rev-vdW-DF2 gives CdI2-type PtO2 a volume of 11.7 Å³/atom.
DFT-r2SCAN predicts that InGa5N6 (R3) has a volume of 12.1 Å³/atom.
PBE+D3(BJ) predicts that Mo1 S8 Ti2 W1 (Pmm2, No. 25) has a volume of 17.7 Å³/atom.
DFT (LDA) predicts that O1 Zn1 has a volume of 11.5 Å³/atom. In the lab, O1 Zn1 (P63mc) shows a volume of 11.90 Å³/atom (293 K, diffraction).